Simulation summary

DFT (r2SCAN) gives a (0001) thin film of tellurium (film thickness ~14 Å) a vacuum work function of 4.74 eV.
DFT (r2SCAN) predicts that the (110) Ni$_3$Zn$_2$Ga surface (P4/mmm, no. 123) (7.9 Å thin film) has a vacuum work function of 4.72 eV.
DFT (PBE) predicts that the (110) surface of NbMoCr2N2 (P4mm) (6.4 Å film) (remark: doubtful) has a vacuum work function of 3.99 eV.
DFT (PBEsol) gives the (001) surface of Ni2Cu3 (C2/m) (11.8 Å film) a vacuum work function of 4.65 eV.
PBE+D3(BJ) gives an atomically thin sheet of Ti$_2$Te$_2$P (R-3m, no. 166) (2 ML) a vacuum work function of 4.91 eV.
MS2 gives the (010) GeSi$_4$C surface (Imm2, no. 44) (7.3 Å thin film) a vacuum work function of 4.81 eV.
DFT (r2SCAN) gives the (001) surface of In (I4/mmm) (20.2 Å film) a vacuum work function of 4.07 eV. Measurements on In (I4/mmm) find a work function of 4.12 eV.
PBE+rVV10L gives an atomically thin sheet of B$_2$CTe (P3m1, no. 156) (5 ML) (remark: doubtful) a vacuum work function of 3.07 eV.
DFT (PBE) gives the (010) surface of Li2TaSbN4 (C2/m) (4.6 Å film) a vacuum work function of 4.59 eV.
PBE+D3(BJ) predicts that a sheet of Hf2TiSe6 (C2/m) (2 layers) has a vacuum work function of 5.29 eV.
DFT (PBEsol) predicts that the (100) PtPdSi$_2$ surface (Pmn2$_1$, no. 31) (10.6 Å thin film) has a vacuum work function of 4.90 eV.
DFT (PBEsol) gives the (11-20) NbBSi$_2$ surface (R3m, no. 160) (6.2 Å thin film) a vacuum work function of 3.95 eV.
DFT (r2SCAN) predicts that the (10-10) zirconium nitride surface (P6$_3$/mmc, no. 194) (11.0 Å thin film) has a vacuum work function of 4.00 eV. Measurements on ZrN (Fm-3m) find a work function of 3.9 eV.
DFT (r2SCAN) gives the (110) TiHfCN surface (P4/mmm, no. 123) (6.7 Å thin film) a vacuum work function of 2.98 eV.
DFT (PBEsol) gives the (001) surface of Ta (Im-3m) (4.9 Å film) a vacuum work function of 3.84 eV. In the lab, the (001) surface of Ta (Im-3m) shows a work function of 4.15 eV (single crystal, (001) face).
DFT (r2SCAN) predicts that the (100) Cu3Ti-type Cu$_3$Sn surface (8.5 Å thin film) has a vacuum work function of 4.67 eV.